DFT results

[r²SCAN+rVV10] monoclinic Mn3S4 (No. 12) (remark: the magnetic order is undecided): maximum local magnetic moment = 3.78 μB, magnetization = 0.00 T, unsigned degree of spin polarisation at EF = 0.00 %
[r2SCAN meta-GGA] rhombohedral Zr7B3 (No. 166): maximum local magnetic moment = 0.23 μB, magnetization = 0.01 T, unsigned degree of spin polarisation at EF = 7 %
[r2SCAN meta-GGA] Ti2V5Al (P4/mmm): maximum local magnetic moment = 2.02 μB
[r²SCAN+U] triclinic Cu3NiO5 (No. 2): maximum local magnetic moment = 1.62 μB, magnetization = 0.12 T, energy gain of the FM state over the most stable alternative spin configuration = 16 meV per magnetic atom
[r²SCAN+rVV10] monoclinic ZrTaV2Se6 (No. 4) (remark: the magnetic order is undecided): maximum local magnetic moment = 2.08 μB, magnetization = 0.17 T, unsigned degree of spin polarisation at EF = 26 %, energy gain of the FM state over the most stable alternative spin configuration = -2 meV per magnetic atom
[r²SCAN+rVV10] VCu3P2 (P4/nmm): maximum local magnetic moment = 0.64 μB, magnetization = 0.00 T, unsigned degree of spin polarisation at EF = 0.00 %, energy gain of the FM state over the most stable alternative spin configuration = -9 meV per magnetic atom
[r2SCAN meta-GGA] Co9Si (R-3m): maximum local magnetic moment = 2.08 μB, magnetization = 1.74 T, unsigned degree of spin polarisation at EF = 69 %, energy gain of the FM state over the most stable alternative spin configuration = 36 meV per magnetic atom
[r2SCAN meta-GGA] CaFe2O4-type NaRu2O4: maximum local magnetic moment = 0.80 μB, magnetization = 0.00 T, unsigned degree of spin polarisation at EF = 0.00 %, energy gain of the FM state over the most stable alternative spin configuration = -10 meV per magnetic atom
[r²SCAN+U] rhombohedral NiPdO3 (No. 148): maximum local magnetic moment = 1.65 μB, magnetization = 0.00 T, energy gain of the FM state over the most stable alternative spin configuration = -5 meV per magnetic atom
[r²SCAN+rVV10] orthorhombic K3TiTe3 (No. 64): maximum local magnetic moment = 0.48 μB, magnetization = 0.00 T, energy gain of the FM state over the most stable alternative spin configuration = -13 meV per magnetic atom
[r2SCAN meta-GGA] orthorhombic MoMnSi (No. 62): maximum local magnetic moment = 2.91 μB, magnetization = 0.00 T, unsigned degree of spin polarisation at EF = 0.00 %, energy gain of the FM state over the most stable alternative spin configuration = -80 meV per magnetic atom
[r²SCAN+rVV10] monoclinic NiAu4S3 (No. 6) (remark: the magnetic order is undecided): maximum local magnetic moment = 1.30 μB, magnetization = 0.02 T, unsigned degree of spin polarisation at EF = 24 %
[r²SCAN+rVV10] tetragonal KTcAs (No. 129) (remark: the magnetic order is undecided): maximum local magnetic moment = 0.72 μB, magnetization = 0.00 T, unsigned degree of spin polarisation at EF = 0.00 %, energy gain of the FM state over the most stable alternative spin configuration = -1 meV per magnetic atom
[r2SCAN meta-GGA] tetragonal Co5Rh4Be3 (No. 123): maximum local magnetic moment = 2.17 μB, magnetization = 0.00 T, unsigned degree of spin polarisation at EF = 0.00 %, energy gain of the FM state over the most stable alternative spin configuration = -5 meV per magnetic atom
[r2SCAN meta-GGA] monoclinic TlPr2MnTe5 (No. 13) (remark: 4f moments left out): maximum local magnetic moment = 4.25 μB, magnetization = 0.00 T, unsigned degree of spin polarisation at EF = 0.00 %, energy gain of the FM state over the most stable alternative spin configuration = -159 meV per magnetic atom
[r²SCAN+U] Mn2TiO4 (P-3m1): maximum local magnetic moment = 4.36 μB, magnetization = 0.00 T, energy gain of the FM state over the most stable alternative spin configuration = -28 meV per magnetic atom; vs expt.: Mn2TiO4 (inverse spinel, Fd-3m): saturation moment per atom 0.071 μB (0 K); Mn2TiO4 (α, P4122): ordered moment 4.9 μB (for Mn, Mn I site, neutron diffraction)
[r²SCAN+rVV10] triclinic V3PdSb3 (No. 2): maximum local magnetic moment = 1.95 μB, magnetization = 0.00 T, unsigned degree of spin polarisation at EF = 0.00 %
[r²SCAN+U] cubic MgNiO2 (No. 227): maximum local magnetic moment = 1.70 μB, magnetization = 0.63 T, energy gain of the FM state over the most stable alternative spin configuration = 1.2 meV per magnetic atom
[r2SCAN meta-GGA] tetragonal MnAlSi (No. 129): maximum local magnetic moment = 2.20 μB, magnetization = 0.60 T, unsigned degree of spin polarisation at EF = 25 %, energy gain of the FM state over the most stable alternative spin configuration = 21 meV per magnetic atom
[r2SCAN meta-GGA] monoclinic GeNbO (No. 14) (remark: the magnetic order is undecided): maximum local magnetic moment = 0.07 μB, magnetization = 0.01 T, unsigned degree of spin polarisation at EF = 16 %, energy gain of the FM state over the most stable alternative spin configuration = 0.0 meV per magnetic atom
[r²SCAN+U] rhombohedral CrVO3 (No. 161) (remark: the magnetic order is undecided): maximum local magnetic moment = 2.39 μB, magnetization = 0.00 T, energy gain of the FM state over the most stable alternative spin configuration = -29 meV per magnetic atom
[r²SCAN+rVV10] orthorhombic Pd3SnO5 (No. 47) (remark: the magnetic order is undecided): maximum local magnetic moment = 0.38 μB, magnetization = 0.09 T, unsigned degree of spin polarisation at EF = 34 %, energy gain of the FM state over the most stable alternative spin configuration = 0.0 meV per magnetic atom
[r²SCAN+rVV10] orthorhombic Mn2VS4 (No. 65): maximum local magnetic moment = 4.05 μB, magnetization = 0.00 T, unsigned degree of spin polarisation at EF = 0.00 %, energy gain of the FM state over the most stable alternative spin configuration = -26 meV per magnetic atom
[r²SCAN+U+rVV10] triclinic BaDyFe4O7 (No. 1) (remark: 4f moments left out; the magnetic order is undecided): maximum local magnetic moment = 3.71 μB, magnetization = 0.07 T, energy gain of the FM state over the most stable alternative spin configuration = -56 meV per magnetic atom
[r²SCAN+rVV10] triclinic BaWC2 (No. 1) (remark: the magnetic order is undecided): maximum local magnetic moment = 0.12 μB, magnetization = 0.01 T, unsigned degree of spin polarisation at EF = 1 %
[r²SCAN+U] monoclinic FeGaO3 (No. 12): maximum local magnetic moment = 3.91 μB, magnetization = 0.00 T, energy gain of the FM state over the most stable alternative spin configuration = -204 meV per magnetic atom; vs expt.: FeGaO3 (Pc2_1n, Pna21): ordered moment 4.5 μB (for Fe, Fe2 site); FeGaO3 (orthorhombic Pc2_1n, Pna21): saturation moment per atom 0.09 μB (ceramic, 5 K, vibrating sample magnetometry)
[r²SCAN+U] trigonal ZnNi3O4 (No. 164): maximum local magnetic moment = 1.67 μB, magnetization = 0.03 T, energy gain of the FM state over the most stable alternative spin configuration = -104 meV per magnetic atom
[HSE06 hybrid DFT] hexagonal CuFeRh2O5 (No. 187) (remark: the magnetic order is undecided): maximum local magnetic moment = 3.72 μB, magnetization = 0.00 T, energy gain of the FM state over the most stable alternative spin configuration = -303 meV per magnetic atom
[r2SCAN meta-GGA] KNaNpO3 (P-1) (remark: the magnetic order is undecided): maximum local magnetic moment = 2.63 μB, magnetization = 0.37 T
[r²SCAN+rVV10] CmPS3 (P-1): maximum local magnetic moment = 6.68 μB, magnetization = 0.00 T, energy gain of the FM state over the most stable alternative spin configuration = -9 meV per magnetic atom
[r2SCAN meta-GGA] TiVCrSb3 (P-6c2): maximum local magnetic moment = 3.27 μB, magnetization = 0.00 T, unsigned degree of spin polarisation at EF = 0.00 %, energy gain of the FM state over the most stable alternative spin configuration = -49 meV per magnetic atom
[r2SCAN meta-GGA] tetragonal Ag2RhF6 (No. 136): maximum local magnetic moment = 0.37 μB, magnetization = 0.09 T, energy gain of the FM state over the most stable alternative spin configuration = 16 meV per magnetic atom